Simulation summary

HoFeO3 (space group Pnma) by HSEsol (remark: of the electrons alone, at long wavelengths) -> optical index n 2.25, optical birefringence 0.0546; vs experiment: size of the birefringence = 0.042 (orthorhombic perovskite, at 633 nm)
CdCl2-type Cl2Ni (space group R-3m), structure optimized with r2SCAN+rVV10+U by r²SCAN+U+rVV10 with independent particles and HSE06's gap, at long wavelengths -> optical index n 1.92, optical birefringence 0.0693
chalcopyrite AgGaS2 (space group I-42d), structure from r2SCAN relaxation by r²SCAN with independent particles and G0W0's gap, at long wavelengths -> optical index n 2.41; vs experiment: refractive index = 2.32 (chalcopyrite)
double perovskite Ba2O6WZn by HSEsol (remark: of the electrons alone, at long wavelengths) -> optical index n 2.09, optical birefringence 0.000
Ba3ZnSb2O9 (space group P63/mmc) by r²SCAN0 (remark: of the electrons alone, at long wavelengths) -> optical index n 1.89, optical birefringence 0.0271
NaCl-type OSr by revPBE+D3 (remark: of the electrons alone, at long wavelengths) -> optical index n 1.94, optical birefringence 0.000; vs experiment: refractive index = 1.87 (rock-salt, at 589 nm)
F12H24N6O12S3Sb4 (space group P3) by LDA (remark: of the electrons alone, at long wavelengths) -> optical index n 1.67, optical birefringence 0.0217
gahnite (Al2O4Zn) by r²SCAN0 (remark: of the electrons alone, at long wavelengths) -> optical index n 1.74, optical birefringence 0.000; vs experiment: refractive index = 1.78 (single crystal, at 589 nm, 298 K)
rhombohedral Bi2Te3 (space group R-3m), lattice parameters and atomic positions from r2SCAN+rVV10 by r²SCAN+rVV10 with independent particles and r²SCAN+rVV10's gap (remark: at long wavelengths) -> optical index n 5.14, optical birefringence 0.260; vs experiment: refractive index = 9.2 (single crystal, at 11000 nm, 118 K, infrared)
PrAlO3 (space group R-3c) by PBE+D3 (remark: of the electrons alone, at long wavelengths) -> optical index n 2.15, optical birefringence 0.0244
ferroelectric LiNbO3 (space group R3c) by PBE+D3 (remark: of the electrons alone, at long wavelengths) -> optical index n 2.31, optical birefringence 0.0522; vs experiment: refractive index = 2.2 (at 1060 nm, 298 K), size of the birefringence = 0.0898 (single crystal, at 650 nm)
c-BN by GGA-PBE (remark: of the electrons alone, at long wavelengths) -> optical index n 2.15, optical birefringence 0.000; vs experiment: refractive index = 2.117 (cubic (zincblende), at 589 nm, 300 K); BN (hexagonal layered (hBN), P63/mmc): size of the birefringence = 0.9 (single crystal, at 250 nm, optically negative, imaging spectroscopic ellipsometry)
orthorhombic Sb2Se3 (space group Pnma) by revPBE (remark: it relaxed far from the starting structure; of the electrons alone, at long wavelengths) -> optical index n 2.97, optical birefringence 1.81; vs experiment: refractive index = 4.05 (at 1550 nm, crystalline state, ellipsometry)
tetragonal spinel LiZnNbO4 (space group P4322) by HSE06+D3 (remark: of the electrons alone, at long wavelengths) -> optical index n 1.98, optical birefringence 0.0315
ClKO4 (space group Pnma) by GGA-PBE (remark: of the electrons alone, at long wavelengths) -> optical index n 1.47, optical birefringence 0.00438; vs experiment: refractive index = 1.4717
rock-salt AgBr (space group Fm-3m) by revPBE+D3 (remark: of the electrons alone, at long wavelengths) -> optical index n 2.45, optical birefringence 0.000; vs experiment: refractive index = 2.253 (bromargyrite (halite type), at 589 nm)